compound; symmetry; system; functional; remark; calculated band gap [eV]; experiment
GeS; Cmcm; -; LDA; doubtful: the gap is so narrow that the bands may be crossed or inverted; 0.11; GeS (orthorhombic layered alpha-GeS, Pnma): band gap 1.69 eV (0 K, optical absorption)
HfZr2TiO8; C222; C222 order with 100% unlike pairs; PBEsol; -; 2.99; -
trigonal ZrTiSe₄; P3̄m1, #164; on the lattice of ZrSnSe4; PBE+D3(BJ); -; 0.00; -
ilmenite MgSnO₃; -; at 2.5 GPa; HSE06@PBE; -; 4.57; MgSnO3 (phase not stated): optical gap 3.38 eV (film, direct allowed, spray-deposited from 1:1 Mg:Sn solution, annealed at 500 C, Tauc plot)
ZrGeO4; P-4m2; -; LAK; -; 1.91; -
orthorhombic Mn₂GeB; Pmn2₁, #31; -; LDA (VWN); -; 0.00; -
orthorhombic Zr₄Ta₄SiCN₄; C222, #21; -; r²SCAN; -; 0.00; -
CdHgZn3Te5; Cc; -; HSE06+D3(BJ); -; 1.54; -
1T-HfS₂; -; +2% uniaxial strain along [11-20]; r²SCAN; -; 0.97; unstrained HfS2 (1T layered, P-3m1): band gap 2.0 eV
rhombohedral ScZnAlO₄; R3m, #160; -1% biaxial strain in the (0001) plane; HSE06; -; 5.10; -
Pb2Bi2Se5; P-3m1; -; LDA; doubtful: the gap is so narrow that the bands may be crossed or inverted; 0.10; -
PbZrO3; P4mm; -; LDA; -; 2.11; -
brucite MgH₂O₂; P3̄m1, #164; +6.75% shear strain between [0001] and [1-100]; rev-vdW-DF2; -; 4.27; -
Pd2NiPtGe4; Pm; -2.4% biaxial strain in the (001) plane; TPSS; -; 0.00; -
orthorhombic CdZnSiO₄; Pmma, #51; -; HSEsol; -; 2.55; -
HfPtSe₄; -; two-dimensional crystal; HSEsol; -; 1.56; -